First-principles data

Ta₂Nb₄C₃ [P3̄m1], -0.75% uniaxial strain along [1-100] / DFT (PBE) / energy relative to the unstrained cell: 0.832 meV/atom / uniaxial stress, positive in tension: -2.385 GPa
LuScSi₂O₇ [C2], +2.4% biaxial strain in the (100) plane / DFT (PBEsol) / longest distance from Sc to its first shell of neighbours: 2.148 Å / strain normal to the (100) plane: -2.032 %
CoNi3Si4 [Pm], +3% biaxial strain in the (010) plane, other dimensions held / DFT (PBEsol) / density of states within about 0.2 eV of the Fermi level: 0.288 states/eV per atom / energy relative to the unstrained cell: 24.30 meV/atom / mean in-plane stress, positive in tension: 10.55 GPa
TaAs (tantalum arsenide) [P6₃mc] / DFT (PBEsol) / volume: 18.0 Å³ per atom
Pd₅NiGe₃ [Amm2] / DFT (PBE) (remark: doubtful: it includes the strain energy of another functional's geometry) / energy of formation: -0.41 eV per atom
MgGeN₂ (magnesium germanium nitride) [P3m1] / WC (remark: doubtful: the gap is so narrow that the bands may be crossed or inverted) / calculated smallest direct gap: 0.050 eV [measured: MgGeN2 (Pna21): band gap 4.28 eV (film, optical transmittance)]
Cu₂GaAlO₄ [P3̄m1] / r2SCAN meta-GGA / volume: 10.4 Å³ per atom
Mo3CrN4 [P2/m] / DFT (PBEsol) (remark: doubtful) / energy of formation: -0.63 eV per atom
InScSTe₂, 2D sheet, +1% biaxial strain in its plane / HSE06 hybrid DFT (remark: doubtful) / electron affinity: 4.51 eV
GaAlSb2 [P3m1] / PW91 / calculated smallest direct gap: 0.170 eV
ScTaGeO [P6̄m2] / DFT (PBE) / density of states within about 0.2 eV of the Fermi level: 0.757 states/eV per atom
trigonal indium sulfide [P3̄m1], -2% biaxial strain in the (0001) plane / PBE+D3(BJ) (remark: doubtful) / mean electronic relative permittivity: 7.891 / long-wavelength refractive index (mean over directions): 2.809 [measured: In2S3 (β, I41/amd): electronic permittivity 6.5 (300 K, n-type); In2S3 (γ, P-3m1): refractive index 2.84 (300 K, Sb-doped)]
Rb₂PbSnI₆ [P4/mmm] / PET-MAD-S 1.6 (machine-learned potential) (remark: without LO-TO splitting) / top optical phonon: 124 cm⁻¹
Zn₄S₃Te [P3m1] / DFT (PBEsol) (remark: doubtful: the gap is so narrow that the bands may be inverted) / mean electron mass: 0.13 electron masses
WMo₂ [Fmmm], +2% biaxial strain in the (100) plane / rev-vdW-DF2 / density of states within about 0.2 eV of the Fermi level: 0.570 states/eV per atom / mean Fermi velocity: 7.419 10⁵ m/s / energy relative to the unstrained cell: 20.80 meV/atom / mean in-plane stress, positive in tension: 10.32 GPa
InGaS₂ [I4/mcm], started as P4/ncc / rev-vdW-DF2 / energy of formation: -0.68 eV per atom